DFT results

[EAM (force field)] WTaAg2 (No. 44), at 3 GPa: atomic volume = 17 Å^3/atom
[SevenNet-l3i5 (machine-learned potential)] palladium (Pd) (No. 225): atomic volume = 15 Å^3/atom [experiment: volume 14.75 Å³/atom (diffraction)]